{"compound": "rhombohedral ordered LiTa0.5Nb0.5O3", "space_group": "#148", "method": "HSE06@PBE", "calculated lowest direct bandgap [eV]": 4.931}
{"compound": "YAl2N3", "space_group": "Cm", "method": "B3LYP", "calculated lowest direct bandgap [eV]": 4.226}
{"compound": "trigonal HgCd2S2Se", "space_group": "#156", "method": "PBE", "remark": "doubtful: the gap is so narrow that the bands may be crossed or inverted", "calculated lowest direct bandgap [eV]": 0.075}
{"compound": "TiSnS4", "system": "sheet, +3% uniaxial strain along a shortest lattice vector", "method": "revPBE", "calculated lowest direct bandgap [eV]": 0.640}
{"compound": "orthorhombic KLaZr2O6", "space_group": "#38", "method": "LDA", "calculated lowest direct bandgap [eV]": 3.425}
{"compound": "trigonal ordered Sn0.25Ge0.25Si0.5O2", "space_group": "#156", "method": "r2SCAN", "calculated lowest direct bandgap [eV]": 3.330}
{"compound": "hexagonal Y2O3", "space_group": "#164", "system": "at p = 2.5 GPa", "experiment": "Y2O3 (Ia-3) at ambient pressure: band gap = 5.6 eV (approximate)", "method": "GW (G0W0 from PBE)", "calculated lowest direct bandgap [eV]": 5.920}
{"compound": "rhombohedral LaGaO3", "space_group": "#167", "system": "-1.2% (0001) biaxial strain", "experiment": "unstrained LaGaO3 (Pnma): band gap = 4.4 eV", "method": "WC", "calculated lowest direct bandgap [eV]": 3.631}
{"compound": "orthorhombic MgPbZnS3", "space_group": "#44", "method": "LDA", "calculated lowest direct bandgap [eV]": 1.620}
{"compound": "hexagonal KSrCO3F", "space_group": "#187", "system": "+1.5% uniaxial strain parallel to [0001]", "experiment": "unstrained KSrCO3F (P-6m2): optical gap = 6.36 eV (single crystal, UV transmission cut-off wavelength)", "method": "HSE06@PBE", "calculated lowest direct bandgap [eV]": 5.949}
{"compound": "Si5Ge3", "space_group": "P-43m", "system": "+1.2% biaxial strain in the (111) plane", "method": "GW (G0W0 from PBE)", "calculated lowest direct bandgap [eV]": 0.858}
{"compound": "monoclinic HfSi2O6", "space_group": "#5", "system": "+0.8% (001) biaxial strain", "method": "PBE", "calculated lowest direct bandgap [eV]": 5.260}
{"compound": "tetragonal Sr3Zr2HfO9", "space_group": "#123", "method": "PBE", "calculated lowest direct bandgap [eV]": 3.697}
{"compound": "trigonal ordered Ga0.75Al0.25N", "space_group": "#156", "system": "+2% uniaxial strain parallel to [0001]", "experiment": "Ga0.75Al0.25N (alloy, P63mc): band gap = 3.95 eV (film, 106 nm, 300 K, spectroscopic ellipsometry)", "method": "PBE", "calculated lowest direct bandgap [eV]": 1.958}
{"compound": "orthorhombic ordered CsPbBr1.5I1.5", "space_group": "#25", "experiment": "CsPbBr1.5I1.5 (alloy, Pnma): band gap = 2.17 eV (film, 295 K, optical absorption)", "method": "HSE06@PBE", "calculated lowest direct bandgap [eV]": 2.137}
{"compound": "orthorhombic W2MoO9", "space_group": "#65", "method": "PBE", "calculated lowest direct bandgap [eV]": 0.547}